Sr2ScTaO6 (P4/mmm) / PBEsol (remark: without LO-TO splitting) / top optical phonon: 801 cm⁻¹
Ba2ZnO2Cl2 (C2/m) / SevenNet-l3i5 (machine-learned potential) (remark: without LO-TO splitting) / top optical phonon: 706 cm⁻¹
Sc2Cu2GeSiSb2 (P-4m2) / HSE06 (remark: without LO-TO splitting) / top optical phonon: 242 cm⁻¹
B2 AuY (Pm-3m) / PET-OMat-S (machine-learned potential) (remark: without LO-TO splitting) / top optical phonon: 95 cm⁻¹
Au2CuIn4 (R-3m) / PET-OMat-S (machine-learned potential) (remark: without LO-TO splitting) / top optical phonon: 197 cm⁻¹
Mo3S4Se2 (Cm) / PET-MAD-S 1.6+D3(BJ) (machine-learned potential) (remark: without LO-TO splitting) / top optical phonon: 424 cm⁻¹
CaGa2Te4 (Cccm) / PET-OMat-S (machine-learned potential) (remark: without LO-TO splitting) / top optical phonon: 227 cm⁻¹
TlS (I4/mcm), on the lattice of TlSe / MACE-MPA-0 (machine-learned potential) (remark: without LO-TO splitting) / top optical phonon: 275 cm⁻¹
KInAs (C2/m) / r²SCAN (remark: without LO-TO splitting) / top optical phonon: 193 cm⁻¹
LuCu6Se8 (Fm-3m) / SevenNet-l3i5 (machine-learned potential) (remark: without LO-TO splitting) / top optical phonon: 200 cm⁻¹
Sr8Ir4Fe3Co (R3m) / SevenNet-0 (machine-learned potential) (remark: without LO-TO splitting) / top optical phonon: 197 cm⁻¹
C10H9NO2 (P21), at 4 GPa / rVV10 (remark: without LO-TO splitting) / top optical phonon: 3172 cm⁻¹
Ag5Zn2 (P-1) / PET-OMat-S (machine-learned potential) (remark: without LO-TO splitting) / top optical phonon: 154 cm⁻¹
RhSn2 (Fddd) / PET-MAD-S 1.6 (machine-learned potential) (remark: without LO-TO splitting) / top optical phonon: 202 cm⁻¹
Pd2Cu7Sn3 (Imm2) / MACE-MPA-0 (machine-learned potential) (remark: without LO-TO splitting) / top optical phonon: 191 cm⁻¹
Ca2Cu3AlGa4 (P-4m2) / PET-OMat-S (machine-learned potential) (remark: without LO-TO splitting) / top optical phonon: 270 cm⁻¹
Cd7ZnSeTe7 (R3m) / Stillinger-Weber (force field) (remark: without LO-TO splitting) / top optical phonon: 261 cm⁻¹
PdNb2O6 (C2/m) / PBEsol (remark: without LO-TO splitting) / top optical phonon: 803 cm⁻¹
Nb2RhCu3Al2 (P3m1) / PET-OMat-S (machine-learned potential) (remark: without LO-TO splitting) / top optical phonon: 345 cm⁻¹
Mn2AlZn (P4/mmm) / PBEsol (remark: without LO-TO splitting) / top optical phonon: 333 cm⁻¹
wurtzite ZnS (P6_3mc), +3% biaxial strain in the (11-20) plane, other dimensions held / CHGNet 0.3.0 (machine-learned potential) (remark: without LO-TO splitting) / top optical phonon: 266 cm⁻¹ [experiment: unstrained ZnS (F-43m): highest zone-centre phonon 277 cm⁻¹ (Raman scattering at room temperature)]
1T-PtSe2 (P-3m1), +2.25% biaxial strain in the (0001) plane, other dimensions held / r2SCAN+D3(BJ) (remark: without LO-TO splitting) / top optical phonon: 223 cm⁻¹
Sc4RuPd2Zn (R-3m) / MACE-MPA-0 (machine-learned potential) (remark: without LO-TO splitting) / top optical phonon: 223 cm⁻¹
InSc4N5 (I4/m) / PBEsol (remark: without LO-TO splitting) / top optical phonon: 549 cm⁻¹
Ca2Zr3O8 (C2/m) / rigid-ion Morse (force field) (remark: without LO-TO splitting) / top optical phonon: 782 cm⁻¹
Ni5Te8 (C2/m) / PET-OMat-S (machine-learned potential) (remark: without LO-TO splitting) / top optical phonon: 201 cm⁻¹
Sr3TiSiO7 (I4mm) / PBEsol (remark: without LO-TO splitting) / top optical phonon: 744 cm⁻¹
Fe2Co2Ni3 (Cmmm) / SevenNet-0 (machine-learned potential) (remark: without LO-TO splitting) / top optical phonon: 309 cm⁻¹
CrFe2Al (P4/mmm) / PET-OMat-S (machine-learned potential) (remark: without LO-TO splitting) / top optical phonon: 383 cm⁻¹
NiAg2CuSn4 (C2/m) / PBEsol (remark: without LO-TO splitting) / top optical phonon: 213 cm⁻¹
SrCaNI (P63mc) / BEEF-vdW (remark: without LO-TO splitting) / top optical phonon: 420 cm⁻¹
SrRh2S6 (P-31m) / r²SCAN (remark: without LO-TO splitting) / top optical phonon: 321 cm⁻¹